First-principles data

[AM05] AgSeO3 (P21/m): calculated E_g (direct) = 1.032 eV
[LDA] SrBa₃S₄ (strontium barium sulfide) (Cmmm): calculated E_g (direct) = 1.996 eV
[M06-HF] CsInO₂ (cesium indium oxide) (R3̄m): calculated E_g (direct) = 10.89 eV
[r2SCAN+D3(BJ)-ATM] HgMg3Se3Te (P3m1), +1.2% biaxial strain in the (11-20) plane: calculated E_g (direct) = 0.886 eV
[MS1] wurtzite GaP (P63mc): calculated E_g (direct) = 1.838 eV; vs observed: GaP (P63mc): band gap 2.19 eV (nanostructure, film, 10 K, photoluminescence excitation)
[r²SCAN] MgHgZn₃Se₅ (magnesium mercury zinc selenide) (R3m), keeping the MgHgZn₃S₅ lattice: calculated E_g (direct) = 1.217 eV
[mBJ] SnSSe (I4₁md), under uniaxial strain of +0.5% in the [110] direction: calculated E_g (direct) = 1.418 eV
[RS-DDH] BaHfN₂ (barium hafnium nitride) (P4/nmm): calculated E_g (direct) = 2.437 eV; vs observed: smallest direct gap 2.18 eV (298 K, diffuse reflectance)
[PBEsol] GaNbO₄ (gallium niobium oxide) (F4̄3m): calculated E_g (direct) = 5.122 eV
[HSE06+D3(BJ)] HfZrPtS6 (P3m1), +2.25% biaxial strain in the (0001) plane: calculated E_g (direct) = 1.675 eV, strain energy E_s = 12.53 meV per atom, average in-plane stress (tensile positive) = 4.339 GPa
[r²SCAN] Ga₃BP₄ (P4̄m2), under biaxial strain of +2.25% in the (001) plane, other dimensions fixed: calculated E_g (direct) = 0.991 eV
[optB88-vdW] V2O5 (Pmmn), on the lattice of Ta2O5: calculated E_g (direct) = 1.067 eV; vs observed: unstrained V2O5 (Pmmn): smallest direct gap 2.3 eV (powder, diffuse reflectance)
[r2SCAN+D3(BJ)] InAl₃Se₄ (indium aluminum selenide) (P6₃mc): calculated E_g (direct) = 2.086 eV
[HSE06] SnB₂O₃H₂ (P31m), keeping the SnB₂O₃F₂ lattice: calculated E_g (direct) = 5.315 eV
[TASK] HgZnTe2 (P-4m2): calculated E_g (direct) = 0.893 eV
[HSE06] Cu₂InGaTe₄ (copper indium gallium telluride) (I4̄), under biaxial strain of +2.25% in the (110) plane, other dimensions fixed: calculated E_g (direct) = 0.967 eV, strain energy E_s = 10.12 meV per atom, average in-plane stress (tensile positive) = 2.342 GPa; vs observed: Cu2InGaTe4 (alloy, I-42d): band gap 1.27 eV (film, optical absorption)
[LDA] SnHfSi₂O₈ (C2/m): calculated E_g (direct) = 3.030 eV
[HSE06] Zn₆SSe₄Te (P3m1): calculated E_g (direct) = 1.412 eV
[PBEsol] α-ZnP₂, under biaxial strain of +3% in the (001) plane, other dimensions fixed: calculated E_g (direct) = 1.335 eV; vs observed: unstrained ZnP2 (P43212): smallest direct gap 2.46 eV (at an unstated temperature)
[optB86b-vdW] NaRhTe2 (P-3m1): calculated E_g (direct) = 0.468 eV
[LDA] chalcopyrite MgSnP₂: calculated E_g (direct) = 1.130 eV
[WC] Ba3Ca2Bi2O2 (P-4m2), on the lattice of Sr3Ca2Bi2O2: calculated E_g (direct) = 0.196 eV
[B3LYP] CsAgMgTe₂ (cesium silver magnesium telluride) (I4̄m2), ε = +3% along [100], all other strain components zero: calculated E_g (direct) = 2.775 eV
[DD-r2SCANH] TiO2 (P21/c): calculated E_g (direct) = 6.936 eV; vs observed: TiO2 (anatase, I41/amd): smallest direct gap 3.5 eV
[SCAN+rVV10] CsInBr₃ (cesium indium bromide) (Fm3̄m): calculated E_g (direct) = 1.546 eV
[sX-LDA] YSeI (Pmmn), (001) in-plane biaxial strain of -2%: calculated E_g (direct) = 2.509 eV, strain energy E_s = 7.451 meV per atom, average in-plane stress (tensile positive) = -1.773 GPa
[PBEsol] α-cristobalite SiO₂ (P4₁2₁2), (110) in-plane biaxial strain of +2%: calculated E_g (direct) = 5.532 eV; vs observed: unstrained SiO2 (P42/mnm): optical gap 8.75 eV (single crystal, 290 K, optical absorption threshold)
[TASK] Mg₂Si (magnesium silicide) (Fm3̄m), (110) in-plane biaxial strain of +3%: calculated E_g (direct) = 2.571 eV; vs observed: unstrained Mg2Si (antifluorite, Fm-3m): smallest direct gap 2.27 eV (E0 transition at k = 0, tentative assignment, electroreflectance)
[GW (G0W0 from HSE06)] NaBaAs (P63/mmc): calculated E_g (direct) = 0.411 eV
[r²SCAN] Li2RaGeSe4 (I-42m), +0.8% biaxial strain in the (001) plane: calculated E_g (direct) = 1.876 eV
[DD-PBE0] fluorite-type BaF₂: calculated E_g (direct) = 11.50 eV; vs observed: smallest direct gap 11.0 eV (fluorite, single crystal, Γ15-Γ1 interband transition, above exciton peak, reflection spectra)
[OFR2] Ru₂Ge₃ (ruthenium germanide) (P4̄c2), P = 3 GPa: calculated E_g (direct) = 0.406 eV; vs observed: Ru2Ge3 (high-temperature, P-4c2) at ambient pressure: band gap 0.34 eV (thermal gap)